| compound | space group | system | theory | calculated electronic band gap [eV] | experimental value |
|---|---|---|---|---|---|
| PbCd₄S₄Se | I4̄m2, no. 119 | - | r²SCAN | 1.52 | - |
| ordered BaTi₀.₅Zr₀.₅O₃ | P4/mmm, no. 123 | P = 6 GPa | GGA-PBEsol | 1.90 | BaTi0.5Zr0.5O3 (alloy, Pm-3m) at ambient pressure: band gap = 3.3 eV (diffuse reflectance) |